Simulation summary

According to r²SCAN+rVV10, CoCl₂ (cobalt chloride) in I4̄2d has a V/N of 23.6 Å³ per atom. In the lab, CoCl2 (R-3m) shows a volume of 21.09 Å³/atom (diffraction). According to r²SCAN+D4, ZrO2 in P-3m1 has a V/N of 14.3 Å³ per atom. Experimentally, ZrO2 (P21/c) has a volume of 11.70 Å³/atom (diffraction). At the optB86b-vdW level, CaCO₃ in P6̄2c shows a V/N of 12.5 Å³ per atom. Experiment gives CaCO3 (R-3c) a volume of 12.25 Å³/atom (297 K, diffraction). According to r²SCAN, SrCo₃O₅ (strontium cobalt oxide) in Cmcm has a V/N of 10.2 Å³ per atom. According to r²SCAN, LuRh₃H (lutetium rhodium hydride) in Pm3̄m has a V/N of 12.9 Å³ per atom. At the r²SCAN level, the Li-Nd-Sn compound LiNdSn₂ in Cmcm shows a V/N of 24.3 Å³ per atom. At the r²SCAN level, Sr2(SO4)F2 in C2 shows a V/N of 14.8 Å³ per atom. At the r²SCAN+rVV10 level, NaFeO₂ (sodium iron oxide) in P6₃/mmc shows a V/N of 10.5 Å³ per atom. Measurements on NaFeO2 (Pna21) find a volume of 13.60 Å³/atom (diffraction).